Calculations on Zn2CdS3 (P3m1, No. 156) ((0001) biaxial strain, ε = -1.2%) with PBE (remark: without LO-TO splitting) yield a maximum zone-center phonon frequency (no LO-TO splitting) of 328 cm⁻¹.

Calculations on Cu3InO2 (Cmce, No. 64) with PBEsol (remark: without LO-TO splitting) yield a maximum zone-center phonon frequency (no LO-TO splitting) of 631 cm⁻¹.

Calculations on Au3Ag2Sn (C2/m) with PET-OMat-S (machine-learned potential) (remark: without LO-TO splitting) yield a maximum zone-center phonon frequency (no LO-TO splitting) of 143 cm⁻¹.

With Stillinger-Weber (force field), we obtain for CdZnSe2 (P3m1) (+1% biaxial strain in the (0001) plane) (remark: without LO-TO splitting) a maximum zone-center phonon frequency (no LO-TO splitting) of 314 cm⁻¹.

Calculations on Zn2SeTe (R3m, No. 160) with SevenNet-l3i5 (machine-learned potential) (remark: without LO-TO splitting) yield a maximum zone-center phonon frequency (no LO-TO splitting) of 193 cm⁻¹.

With r²SCAN+rVV10, we obtain for PdSeS (P21/c, No. 14) (under uniaxial strain of -0.5% in the [001] direction) (remark: without LO-TO splitting) a maximum zone-center phonon frequency (no LO-TO splitting) of 445 cm⁻¹.

With SevenNet-0 (machine-learned potential), we obtain for Sn8Cu5Au3 (P-3m1, No. 164) (remark: without LO-TO splitting) a maximum zone-center phonon frequency (no LO-TO splitting) of 200 cm⁻¹.

Calculations on RbPF6 (R-3, No. 148) with SevenNet-l3i5 (machine-learned potential) (remark: without LO-TO splitting) yield a maximum zone-center phonon frequency (no LO-TO splitting) of 776 cm⁻¹.

Calculations on alpha-TeO2 (P41212, No. 92) (under uniaxial strain of -1.2% in the [110] direction) with PBEsol (remark: without LO-TO splitting) yield a maximum zone-center phonon frequency (no LO-TO splitting) of 727 cm⁻¹. As measured, unstrained TeO2 (alpha-TeO2 tetragonal, P41212) has a highest zone-centre phonon of 784 cm⁻¹ (single crystal, polarized Raman).

Calculations on BAlAsBi (P3m1, No. 156) (in the BAlAsSb lattice) with PBE (remark: without LO-TO splitting) yield a maximum zone-center phonon frequency (no LO-TO splitting) of 608 cm⁻¹.

Calculations on cubic perovskite GeTiO3 with WC (remark: without LO-TO splitting) yield a maximum zone-center phonon frequency (no LO-TO splitting) of 578 cm⁻¹.

Calculations on NbFeO4 (Cmmm, No. 65) with PET-OMat-S (machine-learned potential) (remark: not the ground state; without LO-TO splitting) yield a maximum zone-center phonon frequency (no LO-TO splitting) of 769 cm⁻¹. In the lab, NbFeO4 (monoclinic, P2/c) shows a highest zone-centre phonon of 818 cm⁻¹ (Ag, highest Raman-active mode, Raman spectroscopy).